DFT results

Calculations on copper(I) tetrathiomolybdate [I-42m] with PBE yield a magnetic moment per atom of 0.00 μB per atom.
With r²SCAN+rVV10, we obtain for HgAgCsTe2 [Cmme] a magnetic moment per atom of 0.00 μB per atom.
With r2SCAN, we obtain for sodium iron arsenide [P4/nmm] a magnetic moment per atom of 0.00 μB per atom.
Calculations on bismuth pentafluoride [I4/m] with r²SCAN+D4 yield a magnetic moment per atom of 0.00 μB per atom.
With PBE, we obtain for Mn3Rb2F12 [C2/m] a magnetic moment per atom of 0.65 μB per atom.
Calculations on MgMn4CoNi4 [Amm2] with r2SCAN yield a magnetic moment per atom of 1.90 μB per atom.
With HSE06, we obtain for NbTl3O4 [Imm2] a magnetic moment per atom of 0.00 μB per atom.
Calculations on ScV3O6 [R3] with r²SCAN+rVV10 yield a magnetic moment per atom of 0.00 μB per atom.
Calculations on Heusler MnRu2Sb with PBE yield a magnetic moment per atom of 1.01 μB per atom.
With r²SCANh, we obtain for Li2KAs [R-3m] a magnetic moment per atom of 0.00 μB per atom.
Calculations on Ca2TeI2 [P-3m1] with r²SCAN+rVV10 yield a magnetic moment per atom of 0.00 μB per atom.
Calculations on antimony nitride [Pmn2_1] with r²SCAN+rVV10 yield a magnetic moment per atom of 0.00 μB per atom.
Calculations on TaSCl3 [P-1] with r²SCAN+rVV10 yield a magnetic moment per atom of 0.00 μB per atom.
Calculations on In2Zn2YbCa [P-3m1] with r2SCAN yield a magnetic moment per atom of 0.00 μB per atom.
Calculations on MoHgF3 [Pm-3m] with PBE yield a magnetic moment per atom of 0.00 μB per atom.
Calculations on Mo3Cr3K2Se6 [P-6] with r2SCAN yield a magnetic moment per atom of 0.00 μB per atom.
Calculations on NaB3O5 [Fdd2] with PBE yield a magnetic moment per atom of 0.00 μB per atom.
Calculations on FeCoAs [Pnma] with r2SCAN yield a magnetic moment per atom of 0.80 μB per atom.
Calculations on Sn2Mn4La [P4_2/mnm] with r2SCAN yield a magnetic moment per atom of 0.00 μB per atom.
In experiments on UAsTe (I4/mmm), the saturation moment per atom is 0.43 μB (magnetization). With r2SCAN, we obtain for UAsTe [I4/mmm] a magnetic moment per atom of 0.00 μB per atom.
With r2SCAN, we obtain for Ni4VSi [Pmn2_1] a magnetic moment per atom of 0.14 μB per atom.
With PBE, we obtain for lithium niobate [C2/c] a magnetic moment per atom of 0.00 μB per atom.
With PBE, we obtain for sulfamide (O2N2H4S) a magnetic moment per atom of 0.00 μB per atom.
Calculations on vanadium oxytrifluoride [P2_1/c] with r²SCAN+rVV10 yield a magnetic moment per atom of 0.00 μB per atom.
Calculations on Mn2AlOsO6 [P21/c] with r²SCAN+U yield a magnetic moment per atom of 0.70 μB per atom.
Calculations on Cu2ZnB2S5 [C2] with HSEsol yield a magnetic moment per atom of 0.00 μB per atom.
Calculations on RbFePdF6 [P42/mmc] with r²SCAN+U yield a magnetic moment per atom of 0.00 μB per atom.
With r2SCAN, we obtain for ZrGdN2 [R-3m] a magnetic moment per atom of 1.74 μB per atom.
With HSE06+D3, we obtain for ZrGeBr6 [R-3] a magnetic moment per atom of 0.00 μB per atom.
Calculations on Li3LaBi2 [P-3m1] with r²SCAN+rVV10 yield a magnetic moment per atom of 0.00 μB per atom.
With HSE06, we obtain for chalcopyrite magnesium silicon phosphide a magnetic moment per atom of 0.00 μB per atom.
With PBEsol, we obtain for SrAgAs [P63/mmc] a magnetic moment per atom of 0.00 μB per atom.